First-principles data

Task: estimate the GFN1-xTB (tight binding) result for TaMo3Se8 in Pm.
Answer: bulk modulus 51 GPa

Task: estimate the GGA-PBEsol result for hexagonal LaRh$_{3}$B$_{2}$ in P6/mmm, no. 191.
Answer: lattice constant a 5.438 Å, lattice constant c 3.128 Å, density 9.728 g/cm³, mean distance to the nearest neighbour 2.368 Å and mean distance from La to its 20 nearest neighbours 3.137 Å
Measurements on it find a = 5.483, c = 3.142 Å (hexagonal kagome-layered structure, earlier experiment).

Q: What does GAM give for Sb$_\text{Zn}$ in monoclinic ZnWO$_{4}$ (site fraction 1/4)?
A: The net spin moment of the cell is 1 μB and the largest spin moment on one atom is 0.291 μB.

Task: estimate the HSE result for the double perovskite NaBa$_{2}$O$_{6}$I (110) surface (8.8 Å thick film).
Answer: mean distance to the nearest neighbour 2.085 Å, distance between the film's outermost nuclei 8.280 Å and shortest distance between two atoms 1.829 Å

Q: What does r2SCAN+D3(BJ) give for the orthorhombic BaIr$_{2}$Sn$_{2}$ (010) surface in Fddd, no. 70 (8.6 Å thick film)?
A: The work function is 3.65 eV.

Task: estimate the LDA result for the (100) surface of Cs2TlCl5 in I4mm (11.6 Å film) (remark: doubtful: it includes the strain energy of another functional's geometry).
Answer: surface energy 0.17 J/m²

Q: What does MACE-MPA-0 (machine-learned potential) give for V$_\text{Hg}^{0}$ (site 2 of 2) in monoclinic Cd$_{2}$HgS$_{3}$ in Cm, no. 8 (36-atom cell, μ$_{i}$ = μ$_{i}$(pure element))?
A: The formation energy is 1.67 eV.

Task: estimate the LDA result for monoclinic Ti$_{3}$Nb$_{2}$C$_{4}$ in C2/m, no. 12.
Answer: density of states within about 0.2 eV of the Fermi level 0.361 states/eV per atom

Q: What does GGA-PBEsol give for FeCo2B4 in Immm?
A: The calculated band gap is 0.00 eV.

Q: What does r²SCAN give for the hexagonal IrAl$_{3}$ (0001) surface in P6$_{3}$/mmc, no. 194 (15.5 Å thick film)?
A: The surface energy is 1.53 J/m².

Task: estimate the HSE result for the orthorhombic Ru$_{2}$AgCu$_{3}$ (010) surface in Amm2, no. 38 (3.8 Å thick film).
Answer: calculated band gap 0.00 eV

Q: What does r²SCAN give for trigonal In$_{2}$GaPSb$_{2}$ in P3m1, no. 156?
A: The lattice constant a is 4.383 Å, the lattice constant c is 10.77 Å, the density is 5.317 g/cm³, the mean distance to the nearest neighbour is 2.619 Å and the shortest distance between two atoms is 2.553 Å.

Task: estimate the HSE result for the monoclinic CaAuGa (110) surface in C2/m, no. 12 (7.8 Å thick film).
Answer: work function 4.27 eV

Q: What does r2SCAN+SOC give for V$_\text{Sn}^{0}$ (next to 4 Au and 2 Cu) in triclinic Au$_{4}$CuInSn$_{6}$ in P1, no. 1 (cell size N$_{atoms}$ = 24)?
A: The density of states within about 0.4 eV of the Fermi level is 0.398 states/eV per atom.

Task: estimate the HSE result for V$_\text{N}^{0}$ (next to 3 Al, 2 Sc and 1 Y) in monoclinic YSc$_{3}$Al$_{2}$N$_{6}$ in C2/m, no. 12 (36-atom cell, μ$_{i}$ = μ$_{i}$(pure element)) (remark: doubtful: it includes the strain energy of another functional's geometry).
Answer: formation energy 3.62 eV

Q: What does LDA give for V$_\text{Si}^{0}$ (site 6 of 7) in rhombohedral ordered Ge$_{0.0625}$Si$_{0.9375}$ in R3, no. 146 (Si-rich environment, 32 atoms per supercell) (remark: doubtful: it includes the strain energy of another functional's geometry)?
A: The formation energy is 2.04 eV.